First-principles data

hcp Ru in P63/mmc, -2% uniaxial strain along [1-100]
functional: PET-MAD-S 1.6 (machine-learned potential)
volume per atom: 13.4 Å³/atom
observed: unstrained Ru (P63/mmc): volume = 13.55 Å³/atom (diffraction)

Cu3Au-type HfPt₃
functional: optB88-vdW
volume per atom: 16.4 Å³/atom
observed: HfPt3 (P63/mmc): volume = 15.83 Å³/atom (diffraction)

CaIrSn in No. 129, (001) biaxial strain, ε = +3%
functional: r²SCAN+SOC
volume per atom: 24.0 Å³/atom

CdHg2Te2Se in Cmc21
functional: DFT-PBEsol
volume per atom: 32.3 Å³/atom

MgPt6Pd in Fm-3m
functional: DFT-r2SCAN
volume per atom: 15.1 Å³/atom

Ta₅Ge in No. 10
functional: DFT-HSE06
volume per atom: 17.5 Å³/atom

LaYMo₂N₆ in No. 38
functional: SevenNet-0 (machine-learned potential)
volume per atom: 14.6 Å³/atom

cadmium selenide in No. 11, P = 1.5 GPa
functional: PET-MAD-S 1.6 (machine-learned potential)
volume per atom: 27.5 Å³/atom
observed: CdSe (P63mc) at ambient pressure: volume = 28.05 Å³/atom (diffraction)

ZrTiAg in No. 107, +1% axial strain in the [100] direction
functional: DFT-PBEsol
volume per atom: 18.6 Å³/atom

Sr2BaPbTe4 in P2/m
functional: DFT-r2SCAN
volume per atom: 38.7 Å³/atom

Sr₂MnSnO₆ in No. 87, (001) biaxial strain, ε = +2.4%
functional: PET-OMat-S (machine-learned potential)
volume per atom: 13.0 Å³/atom

chromium diselenide in No. 205
functional: DFT-HSE06
volume per atom: 19.1 Å³/atom

Zr₅Hg in No. 123
functional: r²SCAN+SOC
volume per atom: 22.6 Å³/atom

NaBiTe₂ in No. 166
functional: DFT-r2SCAN
volume per atom: 33.0 Å³/atom

TeSe₂ in No. 43
functional: PET-OMat-S (machine-learned potential)
remark: doubtful: it relaxed to a cell whose proportions differ from the given one's by over 8%
volume per atom: 30.5 Å³/atom

Mg₆NiPtPd₄ in No. 139, -1.6% axial strain in the [001] direction
functional: DFT-HSE06
volume per atom: 15.4 Å³/atom

Ag₂Cu₅ in No. 139
functional: DFT-HSE06
volume per atom: 13.7 Å³/atom

Na₂BiIO₆ in No. 225
functional: DFT-r2SCAN
volume per atom: 14.2 Å³/atom

Sc₂TiIr₃ in No. 10
functional: DFT-r2SCAN
volume per atom: 16.0 Å³/atom

iodyl fluoride in No. 9, (010) biaxial strain, ε = +2%
functional: HSE06+D3(BJ)
remark: doubtful: it relaxed to a cell whose proportions differ from the given one's by over 8%
volume per atom: 16.0 Å³/atom

greenockite (cadmium sulphide), +0.5% axial strain in the [11̄00] direction
functional: rSCAN
volume per atom: 25.5 Å³/atom
observed: unstrained CdS (P63mc): volume = 25.12 Å³/atom (diffraction)

Fr3CsBr4F4 in Amm2
functional: DFT-HSE06
volume per atom: 33.1 Å³/atom

AgMn₂GaTe₄ in No. 121
functional: DFT-HSE06
remark: not the ground state
volume per atom: 31.8 Å³/atom

InGa5Sb6 in R3, -2% biaxial strain in the (0001) plane
functional: DFT-r2SCAN
volume per atom: 28.8 Å³/atom

1T-NbSe2 in P-3m1, +1.5% uniaxial strain along [1-100]
functional: r²SCAN+D3(BJ)
volume per atom: 22.0 Å³/atom
observed: unstrained NbSe2 (P-6m2): volume = 22.24 Å³/atom (diffraction)

YAlWO6 in P312
functional: DFT-PBEsol
volume per atom: 11.7 Å³/atom

Hf₃Zn₂In in No. 123, +0.5% axial strain in the [001] direction
functional: OFR2
volume per atom: 18.5 Å³/atom

Be₂CdZnSe₄ in No. 160
functional: DFT (LDA)
volume per atom: 20.3 Å³/atom

Na₂In₂Se₃Te in No. 5
functional: DFT-PBEsol
volume per atom: 31.6 Å³/atom

LaS2 in C2/m
functional: DFT-r2SCAN
volume per atom: 26.1 Å³/atom
observed: LaS2 (Pnma): volume = 22.93 Å³/atom (diffraction)

PbWF₆ in No. 148
functional: DFT-PBEsol
volume per atom: 17.8 Å³/atom

NaTlTeSe₄ in No. 8
functional: DFT-PBEsol
volume per atom: 27.1 Å³/atom